Simulation summary

Mn3Fe2Ge3 (space group P63/mcm) by r2SCAN => rigidity modulus 49 GPa, elastic modulus 127 GPa
Mg2Cd2TeSe3 (space group C2), Tl on Cd's site by r2SCAN+rVV10, against HSE06's band edges => donor energy level below the bottom of the conduction band 0.87 eV, acceptor transition level relative to the valence band maximum 1.71 eV, distance of the deepest charge transition level from the closer band edge 0.87 eV, defect emission peak energy 0.97 eV, classical capture barrier 0.43 eV
Li6Mn2O7 (space group C2/c) by r2SCAN+U => largest atom-resolved magnetic moment 2.52 μB, net magnetization 0.00 T, lowest energy among non-FM spin configurations, referenced to FM -13 meV per magnetic atom
ZnBeSi2N4 (space group I-4), Mg interstitial (Mg_{i}) by r2SCAN, against HSE06's band edges => donor energy level below the bottom of the conduction band 1.43 eV, distance of the deepest charge transition level from the closer band edge 1.43 eV
Be15CoS16 (space group I-43m) by r2SCAN (remark: the magnetic order is undecided) => total magnetic moment per atom 0.09 μB/atom
MgSb2O6 (magnesium antimonate) (space group P42/mnm) by r2SCAN+rVV10 => compression modulus 192 GPa
C40 titanium disilicide (space group P6222), (10-10)-oriented surface by PBEsol => work function φ 3.84 eV [experiment: TiSi2 (Fddd): work function 3.95 eV]
W2C (tungsten hemicarbide) (space group P-31m), (11-21)-oriented surface by r2SCAN => H2O adsorption energy using the regularized-restored SCAN (r²SCAN) functional -1.04 eV, NH3 adsorption energy using the regularized-restored SCAN (r²SCAN) functional -1.46 eV, r²SCAN relative adsorption energy ΔΔE_ads(H2O − NH3) 0.417 eV
SrCuScS3 (space group Cmcm) by DD-RSH-CAM with spin-orbit coupling => computed Eg 2.38 eV [experiment: band gap 2.24 eV (powder, diffuse reflectance)]
Rb4OI2 (space group I4/mmm) by r2SCAN => total magnetic moment per atom 0.00 μB/atom
FeCH3PO3·H2O (space group P21) by r2SCAN+rVV10 => largest atom-resolved magnetic moment 3.37 μB, net magnetization 0.00 T, lowest energy among non-FM spin configurations, referenced to FM -11 meV per magnetic atom
Er3CuSnS7 (space group P63), (10-10)-oriented surface by r2SCAN+rVV10 (remark: 4f levels left out) => electron affinity at the semilocal level 3.99 eV, VBM depth below vacuum (semi-local functional) 5.79 eV
D022 VAl3 (space group I4/mmm), (110) surface by r2SCAN => work function φ 4.08 eV
Ta4Ni3 (space group P6/mmm), (10-12)-oriented surface, without spin polarization by PBEsol => surface energy σ 2.69 J m⁻²
TbFeAl (space group Amm2), (0 1 1)-oriented surface by r2SCAN => surface energy σ 1.28 J m⁻²
La24In7AlO48 (space group Cm) by r2SCANh => total magnetic moment per atom 0.00 μB/atom
zinc-blende aluminum monophosphide (space group F-43m) by r2SCAN+rVV10 => average volume per atom 20.5 Å3/atom
BiMnO3 (space group C2/c) by r2SCAN+U => ΔEf -1.68 eV per atom
UFeAl (space group Amm2) by r2SCAN => theoretical density 10.24 g/cm^3, formation energy ΔEcp relative to the most competing phases 117 meV/atom, cohesion energy 4.68 eV per atom, N(EF) 1.12 per eV per atom
SrWN3 (space group P1) by the study of doping limits (r2SCAN, against HSE06's band edges) => n-type Fermi-level pinning position below the conduction band edge -0.45 eV, p-type Fermi-level pinning energy above the valence-band maximum 1.53 eV
Cu2HgSnTe4 (space group I-42m) by r2SCAN => ΔEf -0.18 eV per atom
MnHg8As7P8 (space group Cm) by r2SCAN+rVV10 => rigidity modulus 11 GPa, elastic modulus 30 GPa
AgCuGeSe3 (space group Cc), (1 1 0)-oriented surface by r2SCAN => surface energy σ 0.31 J m⁻²
ZnBe2Te3 (space group Cc) by optB86b-vdW => total magnetic moment per atom 0.00 μB/atom
Cu2ZnSnSe2S2 (space group Fmm2), C interstitial (C_{i}) by r2SCAN, against HSE06's band edges => donor energy level below the bottom of the conduction band 0.32 eV, distance of the deepest charge transition level from the closer band edge 0.32 eV
GdPtZn2 (space group Cmcm) by r2SCAN => rigidity modulus 28 GPa, elastic modulus 75 GPa
Zr2Fe7 (space group C2/m) by r2SCAN => largest atom-resolved magnetic moment 2.75 μB, net magnetization 1.44 T, magnitude of the spin polarisation of the Fermi-level density of states 16 %, lowest energy among non-FM spin configurations, referenced to FM 73 meV per magnetic atom
CuGeON (space group Pmc21), Ni atom occupying a Cu lattice site (Ni_{Cu}) by the study of a defect (r2SCAN, against HSE06's band edges) => mid-gap defect formation energy in the most favourable chemical-potential limit 0.63 eV
Cr3B2 (space group P4/mbm) by r2SCAN => total magnetic moment per atom 0.00 μB/atom
velikite (Cu2HgSnS4), P interstitial (P_{i}) by a hydrogen-like model (on r2SCAN's band mass) (remark: a hydrogen-like estimate) => acceptor transition level relative to the valence band maximum 0.04 eV, distance of the deepest charge transition level from the closer band edge 0.04 eV
Al6Zr24N13 (space group Amm2), without spin polarization by r2SCAN => ΔEf -1.28 eV per atom
PbGe2I6 (space group R-3) by r2SCAN+rVV10 => average volume per atom 37.8 Å3/atom